Computed values

NaSnP (P6_3mc, hexagonal) | r2SCAN | calculated density: 3.74 g/cm^3 | energy relative to the most stable decomposition products: -45 meV atom⁻¹ | cohesive energy: 2.97 eV per atom
Be2MnO4 (C2/m, monoclinic) | r2SCAN+U | calculated smallest valence-to-conduction band separation at the same k-point: 2.57 eV
BeV2O6 (Ama2) | r2SCAN+U | calculated E_g: 2.6 eV
ordered GeTe0.5Se0.5 (R3m, rhombohedral) | PBE | magnetic moment: 0.0 μB per atom
LiLa2Cd (Fm-3m) | r2SCAN | maximum atomic magnetic moment μ_max: 0.16 μB | μ_0M: 0.07 T | Fermi-level spin polarization magnitude: 12 % | energy gain of the FM state over the most stable alternative spin configuration: 7 meV per magnetic atom
NaMnPO4·3H2O (P3, trigonal) | r2SCAN+U+rVV10 | volume per atom: 8 A^3/atom
antimony telluride iodide (C2/m, monoclinic) | r2SCAN+D3 | magnetic moment: 0.0 μB per atom
NiMnVO5 (C2/c) | r2SCAN | volume per atom: 12 A^3/atom
Au2CdSn7 (R3m) | PBEsol | magnetic moment: 0.0 μB per atom
Ba(N3)2 (P21/m) | r2SCAN | incompressibility: 39 GPa; vs expt.: bulk modulus = 42 GPa
copper germanium selenide (I-4m2, tetragonal) | r2SCAN | formation energy: -0.2 eV per atom; vs expt.: Cu2GeSe3 (Cc): formation enthalpy = -173.9 kJ/mol (powder, 298 K, EMF with a solid Cu+ electrolyte)
germanium oxide (Pnma, orthorhombic) | r2SCAN+rVV10 | magnetic moment: 0.0 μB per atom
Be4ReN5 (Cc, monoclinic) | DD-r2SCANH with spin-orbit coupling | calculated E_g: 2.6 eV
CsMnVO4 (P63) | r2SCAN+U | volume per atom: 19 A^3/atom
CoPdCl4 (P2/m, monoclinic) | r2SCAN+rVV10 | calculated density: 3.90 g/cm^3 | energy relative to the most stable decomposition products: 86 meV atom⁻¹ | cohesive energy: 3.25 eV per atom
Li2AlRhS4 (P-3m1, trigonal) | r2SCAN | formation energy: -1.2 eV per atom
Heusler Co2MnGe | PBE | volume per atom: 12 A^3/atom
Gd3Sn2Si (Cmcm) | r2SCAN | volume per atom: 26 A^3/atom
ZnNH (Pmn21) | derived from G0W0 with the Wannier-Mott model (from r2SCAN) | calculated optical bandgap mismatch relative to a target of 3.1 eV: 0.99 eV
PbHg2Se2Cl2 (I2_12_12_1, orthorhombic) | PBE | calculated density: 5.68 g/cm^3 | energy relative to the most stable decomposition products: 23 meV atom⁻¹ | cohesive energy: 2.24 eV per atom
Pd3As5Br21 (P-1) | r2SCAN+rVV10 | formation energy: -0.4 eV per atom
AgF (F-43m) | r2SCAN | volume per atom: 19 A^3/atom; vs expt.: AgF (Fm-3m): volume = 14.89 Å³/atom (diffraction)
Na2TiS3 (C2/m, monoclinic) | rev-vdW-DF2 | calculated E_g: 1.0 eV
YInSe2 (R-3m, rhombohedral) | r2SCAN+rVV10 | volume per atom: 28 A^3/atom